First-principles data

We ran r2SCAN meta-GGA on tetragonal Hf2Nb2C2PN (I4/mmm) and found that its volume per atom is 13.0 Å3/atom.
When tetragonal PtPd(110) (I41/amd) (8.4 Å thick film) is calculated with rev-vdW-DF2, the work function φ is 5.36 eV.
When Li2AuGa (F-43m) is calculated with optB88-vdW, the electronic DOS in a window of about ±0.2 eV centered on the Fermi energy is 0.298 states/eV per atom and the Fermi-surface average of vF is 10.20 10⁵ m/s.
When β-Ga2O3(001) (C2/m) (22.3 Å thick film) is calculated with HSE06 hybrid DFT, the VBM depth below vacuum is 7.87 eV.
We ran DFT (PBE) on hexagonal CuSe (P63/mmc) and found that its volume per atom is 17.3 Å3/atom.
We ran DFT-LDA on rhombohedral InNbSi2(11-20) (R3m) (6.9 Å thick film) and found that its electronic DOS in a window of about ±0.2 eV centered on the Fermi energy is 0.497 states/eV per atom.
When monoclinic Al2Cu(001) (P2/m) (19.6 Å thick film) is calculated with DFT (PBEsol), the work function φ is 4.31 eV.
When a 2D sheet of orthorhombic ordered W0.5Mo0.5O3 (Pmn21) (2L) is calculated with HSE06@PBE, the electron affinity χ is 6.39 eV.
When a 2D sheet of monoclinic HfTaSe4 (P2/m) (1 ML) is calculated with DFT-LDA, the electronic DOS in a window of about ±0.2 eV centered on the Fermi energy is 0.375 states/eV per atom.
We ran r2SCAN+SOC on the (010) surface of MoAg (P21/m) (10.2 Å film) and found that its electronic DOS in a window of about ±0.2 eV centered on the Fermi energy is 0.604 states/eV per atom.
When B2 LiHg(110) (6.9 Å thick film) is calculated with DFT (PBEsol), the surface energy γ is 0.63 J/m^2.
We ran DFT (PBE) on orthorhombic CoPtGe2(100) (Pmn21) (3.6 Å thick film) and found that its work function φ is 4.67 eV.
When orthorhombic ordered Hf0.25Ti0.75O2 (C222) is calculated with DFT (PBEsol), the mean bond length at the Hf site for 6-fold coordination is 2.047 angstrom.
When NiAs-type TiS(10-10) (13.8 Å thick film) is calculated with DFT (PBEsol), the work function φ is 4.01 eV.
We ran DFT (PBE) on FeSi-type CoSi(001) (6.6 Å thick film) and found that its surface energy γ is 1.90 J/m^2.
We ran r2SCAN meta-GGA on monoclinic ordered Hf0.5Ti0.5O2 (C2/m) and found that its theoretical band gap is 3.19 eV. Experimentally, Hf0.5Ti0.5O2 (orthorhombic, Pbcn) has an optical gap of 3.42 eV (film, as deposited, indirect allowed transition, XPS Hf:Ti 0.48:0.52, optical absorption).
When a phosphorus dopant on an oxygen site (site 1 of 4) in orthorhombic LaTaO4 (doped with 6.25% phosphorus) is calculated with HSE06 hybrid DFT (remark: doubtful), the theoretical widest gap in the density of states around EF is 1.629 eV.
We ran DFT (PBE) on a neutral carbon vacancy (site 4 of 5) in trigonal ordered Sn0.2Si0.8C (P3m1) (30-atom simulation cell) and found that its mean outward NN displacement Δr around the defect is -0.015 angstrom and its maximum host-atom displacement is 0.181 angstrom.
When rhombohedral ordered PbSe0.2Te0.8(11-20) (R-3m) (6.8 Å thick film) is calculated with r2SCAN+rVV10 (remark: doubtful: it includes the strain energy of another functional's geometry), the surface energy γ is 0.63 J/m^2.
We ran r2SCAN meta-GGA on a germanium dopant on a phosphorus site in trigonal B2NP (P3m1) (sublattice concentration 1/9) and found that its substitutional energy is 2.47 eV.
When a 2D sheet of ordered BiSbSe0.5S0.5Te2 is calculated with r2SCAN meta-GGA (remark: doubtful), the electron affinity χ is 3.97 eV.
We ran DFT (PBE) on rutile WO2(100) (P42/mnm) (15.0 Å thick film) and found that its nearest-neighbor distance averaged over all atoms is 1.950 angstrom, its slab thickness between the outermost nuclei is 15.06 angstrom and its smallest interatomic separation is 1.873 angstrom.
When a neutral tungsten vacancy in orthorhombic IrWO5 (Amm2) (28-atom simulation cell) is calculated with DFT (PBEsol), the electronic DOS in a window of about ±0.4 eV centered on the Fermi energy is 0.476 states/eV per atom.
We ran optB86b-vdW on a neutral tin vacancy in trigonal TiSnS4 (P-3m1) (24-atom cell, chemical potentials of the pure elements) (remark: doubtful: it includes the strain energy of another functional's geometry) and found that its formation energy E_f is 3.25 eV.
When low quartz (SiO2) is calculated with DFT (PBE) (remark: doubtful: it includes the strain energy of another functional's geometry), the ΔEf is -2.68 eV per atom. Experiment gives it a formation enthalpy of -910.94 kJ/mol (alpha, 298 K).
We ran PBE+D3(BJ) on a 2D sheet of hexagonal MoSTe (P63mc) (5L) (remark: doubtful) and found that its work function φ is 3.33 eV.
We ran SevenNet-0 (machine-learned potential) on Pt and found that its volume per atom is 15.8 Å3/atom. In experiments on it, the volume is 15.08 Å³/atom (diffraction).
We ran r2SCAN meta-GGA on rhombohedral CdGeO3 (R-3c) and found that its cell length a is 5.273 angstrom, its lattice parameter c is 12.93 angstrom, its crystal density is 7.459 g/cm3, its nearest-neighbor distance averaged over all atoms is 1.972 angstrom and its smallest interatomic separation is 1.914 angstrom. Measurements on CdGeO3 (diopside type, C2/c) find a density of 5.7 g/cm³ (direct density measurement).
When a neutral F interstitial in HfZr3S8 (P1) (24-atom cell, from the pure elements) is calculated with DFT (PBEsol), the formation energy E_f is -1.91 eV.
When monoclinic AgAsO2 (C2) is calculated with PBE0@PBE, the theoretical band gap is 4.31 eV.
When a neutral tungsten vacancy in hexagonal NbWSe4 (P-6m2) (24-atom cell, chemical potentials of the pure elements) is calculated with r2SCAN+rVV10, the formation energy E_f is 4.82 eV.
When lonsdaleite Ge(11-20) (H-passivated thin film, t = 10.0 Å) is calculated with HSE06 hybrid DFT, the VBM depth below vacuum is 4.86 eV.